Calculated properties

We ran EAM (force field) on Ni3AgCu2Al8 (Pm) (remark: doubtful: it relaxed to a cell whose proportions differ from the given one's by over 8%) and found that its G_VRH is 35.05 GPa, its VRH-averaged elastic modulus E is 94.15 GPa, its highest zone-center phonon frequency of the computed cell is 327.5 cm^-1, its mixing energy relative to Ag2CuAl4 and Ni2CuAl4 in the R3m structure is 7.869 meV atom⁻¹, its polycrystalline Poisson's ratio ν (Hill average) is 0.343 and its longitudinal sound speed in the polycrystalline material is 5.429 km/s.
When PdAgO2 (P2/m) is calculated with GGA-PBEsol, the G_VRH is 34.14 GPa, the VRH-averaged elastic modulus E is 94.57 GPa, the polycrystalline Poisson's ratio ν (Hill average) is 0.385, the longitudinal sound speed in the polycrystalline material is 4.808 km/s, the S-wave velocity of the polycrystalline material is 2.080 km/s and the Debye temperature from elastic constants is 297.9 K.
We ran rev-vdW-DF2 on ordered InTe0.5Se0.5 (P2/m) and found that its G_VRH is 11.70 GPa, its VRH-averaged elastic modulus E is 30.01 GPa, its highest zone-center phonon frequency of the computed cell is 206.4 cm^-1, its mixing energy relative to InTe and InSe in the R-3m structure is 8.14 meV atom⁻¹ and its polycrystalline Poisson's ratio ν (Hill average) is 0.282.
We ran MACE-MPA-0 (machine-learned potential) on Ni2CoRu3Si4 (P2/m) and found that its G_VRH is 73.31 GPa, its VRH-averaged elastic modulus E is 198.1 GPa, its highest zone-center phonon frequency of the computed cell is 367.1 cm^-1, its polycrystalline Poisson's ratio ν (Hill average) is 0.351, its longitudinal sound speed in the polycrystalline material is 6.548 km/s and its S-wave velocity of the polycrystalline material is 3.134 km/s.
We ran EAM (force field) on CoAg3Al4 (C222) (remark: doubtful: it relaxed to a cell whose proportions differ from the given one's by over 8%) and found that its G_VRH is 39.24 GPa, its VRH-averaged elastic modulus E is 106.4 GPa, its polycrystalline Poisson's ratio ν (Hill average) is 0.356, its longitudinal sound speed in the polycrystalline material is 5.255 km/s, its S-wave velocity of the polycrystalline material is 2.487 km/s and its Debye temperature from elastic constants is 330.3 K.
We ran HSE on ordered Li3AcAs1.5P0.5 (Cm) and found that its G_VRH is 39.95 GPa, its VRH-averaged elastic modulus E is 95.61 GPa, its mixing energy relative to Li3AcP2 and Li3AcAs2 in the P-3m1 structure is 2.104 meV atom⁻¹, its polycrystalline Poisson's ratio ν (Hill average) is 0.197, its longitudinal sound speed in the polycrystalline material is 4.507 km/s and its S-wave velocity of the polycrystalline material is 2.769 km/s.
When CaNiCu4 (P-6m2) is calculated with PET-OMat-S (machine-learned potential), the G_VRH is 48.87 GPa, the VRH-averaged elastic modulus E is 126.3 GPa, the C11 is 152.0 GPa, the C12 is 66.18 GPa, the C13 is 70.33 GPa and the C33 is 200.6 GPa.
When Sb2Te3 (Fdd2) is calculated with LDA, the G_VRH is 14.66 GPa, the VRH-averaged elastic modulus E is 37.51 GPa, the polycrystalline Poisson's ratio ν (Hill average) is 0.280, the longitudinal sound speed in the polycrystalline material is 2.670 km/s, the S-wave velocity of the polycrystalline material is 1.477 km/s and the Debye temperature from elastic constants is 156.0 K. Measurements on Sb2Te3 (R-3m) find a shear modulus of 18 GPa (polycrystal, 300 K, resonant ultrasound), a Young's modulus of 45 GPa (polycrystal, 300 K, resonant ultrasound), a longitudinal speed of sound of 2.95 km/s (polycrystal, 300 K, resonant ultrasound) and a transverse speed of sound of 1.75 km/s (polycrystal, 300 K, resonant ultrasound). Measurements on Sb2Te3 (trigonal, R-3m) find a Debye temperature of 160 K (80 K).